weberite-type Y3TaO7 (No. 20) was studied in SevenNet-0 (machine-learned potential), where its volume equals 14 Å³/atom. Measurements on Y3TaO7 (C2221) find a volume of 13.17 Å³/atom (diffraction).
Within MACE-MPA-0 (machine-learned potential), PtCoB2 (platinum cobalt boride) (No. 31) is found to have a lowest optical phonon at the zone centre (negative if imaginary) of 70.95 cm⁻¹.
Hg2ZnSe3 (mercury zinc selenide) (No. 5) was studied in DFT-PBE, where its calculated band gap equals 1.0 eV.
Sc2PbS4 (scandium lead sulfide) (No. 62) (+2% uniaxial strain along [001]) was studied in MACE-MPA-0 (machine-learned potential), where its volume equals 22 Å³/atom. When unstrained Sc2PbS4 (Pnma) is measured, the volume is 21.40 Å³/atom (diffraction).
BaAl2TiO6 (barium aluminum titanium oxide) (No. 123) was studied in DFT-r2SCAN (remark: doubtful: it includes the strain energy of another functional's geometry), where its formation energy equals -2.8 eV/atom.
wurtzite gallium mononitride was studied in DFT-r2SCAN, where its calculated smallest direct gap equals 2.347 eV. Experiment gives GaN (P63mc) a band gap of 3.44 eV (hexagonal, 298 K).
Within PET-MAD-S 1.6 (machine-learned potential), Ga3Al3P5As (Pmm2) (+1% uniaxial strain along [100], other dimensions held) is found to have an energy relative to the unstrained cell of 0.959 meV/atom and a uniaxial stress, positive in tension of 1.450 GPa.
Within DFT-PBEsol, CsCl-type ScAg is found to have a bulk modulus of 92 GPa.